First-principles data

Compound  Space group  Case  Functional  Remark  Result  lab value
Zr2WN3  C2/m, no. 12  -  SevenNet-0 (machine-learned potential)  -  highest zone-centre vibration of the computed cell 458.0 cm⁻¹  -
V2Rh3  Immm, no. 71  external pressure of 12 GPa  r2SCAN-L  -  computed band gap 0.00 eV  -
In2GaTeSe2  P3m1, no. 156  -  DFT-LDA  doubtful: it includes the strain energy of another functional's geometry  formation energy -0.40 eV/atom  -
In2Al2NP3  Amm2  -1.5% biaxial strain in the (001) plane  GFN1-xTB (tight binding)  -  lowest optical phonon at the zone centre (negative if imaginary) 22.58 cm⁻¹  -
Li2MgPbSe3S  P1, no. 1  -  DFT-LDA  -  computed smallest direct gap 1.026 eV  -
SrCdSi  P63/mmc  -  r2SCAN meta-GGA  -  formation energy -0.44 eV/atom  -
LaPdIrGe2  I-4m2  on the lattice of LaCoIrGe2  r2SCAN meta-GGA  -  phonon-limited resistivity at 300 K 53.2 μΩ cm  -
Pt4AlGa3  Im-3m, no. 229  -  HSE06 hybrid DFT  -  density of states within about 0.4 eV of the Fermi level 0.307 states/eV per atom; highest zone-centre vibration of the computed cell 226.3 cm⁻¹  -
MgCd2HgS4  Amm2, no. 38  -  HSE03  -  computed smallest direct gap 1.682 eV  -
Zn6SeS5  P31m  -  DFT (PBEsol)  -  static dielectric constant 9.1  -
HfZr2CN2  Immm, no. 71  -  DFT (PBEsol)  without LO-TO splitting  highest zone-center phonon frequency 602 cm-1  -
tetragonal TiIr  -  -  r2SCAN meta-GGA  -  volume 14.9 Å³/atom  volume 14.74 Å³/atom (diffraction)
W4S3Se5  P3m1  +2.4% biaxial strain in the (0001) plane, other dimensions held  M08-SO  -  computed band gap 2.68 eV  -
Ti4N  Cmmm  -  PET-OMat-S (machine-learned potential)  -  formation energy -0.77 eV/atom  -
H-phase Ti2AlN  -  -1% (0001) biaxial strain  r2SCAN+D3(BJ)  -  volume 12.7 Å³/atom  -
MgHe2TiF6  Fm-3m, no. 225  -  DFT (PBEsol)  -  formation energy -2.79 eV/atom  -
ZrTiPd  P4/nmm, no. 129  +1.6% (001) biaxial strain  EAM (force field)  doubtful: it relaxed to a cell whose proportions differ from the given one's by over 8%  volume 19.1 Å³/atom  -
Pt2AgCu5  I4/mmm  -  DFT (PBEsol)  -  volume 13.0 Å³/atom  -
Ca3SeC3  P-6m2, no. 187  uniaxial strain ε = -1.5% along [0001]  DFT (PBEsol)  -  volume 18.3 Å³/atom  -
CaPb2SnTe4  P2/m, no. 10  -  optPBE-vdW  -  formation energy -0.72 eV/atom  -
CsCu3SSe  P3m1, no. 156  -  HSE06 hybrid DFT  -  formation energy -0.66 eV/atom  -
V2Ru2CoPt3  Fmmm, no. 69  -  r2SCAN meta-GGA  -  density of states within about 0.4 eV of the Fermi level 0.861 states/eV per atom; highest zone-centre vibration of the computed cell 257.3 cm⁻¹  -
BaSrAl2Ga2O8  P-3  -  r2SCAN meta-GGA  -  lattice constant a 5.324 Å; lattice constant c 8.015 Å; density 4.612 g/cm³; mean distance to the nearest neighbour 1.909 Å; shortest distance from O to its first shell of neighbours 1.741 Å; longest distance from O to its first shell of neighbours 1.842 Å  -
SrCu3Si2  P6/mmm, no. 191  -  r2SCAN meta-GGA  -  density 5.772 g/cm³; mean distance to the nearest neighbour 2.556 Å; lattice constant a 5.479 Å; lattice constant c 3.700 Å; mean distance from the Cu site to its 4 nearest neighbours 2.434 Å  -
rhombohedral perovskite LaGaO3  -  uniaxial strain ε = +1.2% along [1-100]  r2SCAN meta-GGA  -  volume 11.8 Å³/atom  unstrained LaGaO3 (R-3c): volume 11.91 Å³/atom (diffraction)
SrPb3S4  R-3m, no. 166  uniaxial strain ε = -0.5% along [1-100]  r2SCAN meta-GGA  -  lowest optical phonon at the zone centre (negative if imaginary) 33.16 cm⁻¹  -
TiWMo2Si8  P4/mmm  -  HSE06 hybrid DFT  -  elastic constant C33 460.0 GPa; elastic constant C44 213.0 GPa; Poisson's ratio (Hill average) 0.174; longitudinal speed of sound in a polycrystal 8.116 km/s; transverse speed of sound in a polycrystal 5.098 km/s; elastic Debye temperature 703.2 K  -
Cd6PtAg  Amm2, no. 38  -  AM05  -  density of states within about 0.2 eV of the Fermi level 0.317 states/eV per atom  -
Rh2In3  P-3m1  at 4 GPa  r2SCAN+rVV10  -  density of states within about 0.2 eV of the Fermi level 0.591 states/eV per atom  -
Zr4Ag3AuZn4  Imm2, no. 44  -  SevenNet-0 (machine-learned potential)  -  shear modulus (Hill average) 24.13 GPa; Young's modulus (Hill average) 67.40 GPa; highest zone-centre vibration of the computed cell 188.8 cm⁻¹; energy of mixing from ZrAgZn and ZrAuZn in the P-6m2 structure -12.93 meV/atom; Poisson's ratio (Hill average) 0.396; longitudinal speed of sound in a polycrystal 4.048 km/s  -
BaLaF5  C2/c, no. 15  -  r2SCAN meta-GGA  -  formation energy -4.35 eV/atom  -
MnFeO2  P4/mmm, no. 123  -  rVV10  without LO-TO splitting  highest zone-center phonon frequency 544 cm-1  -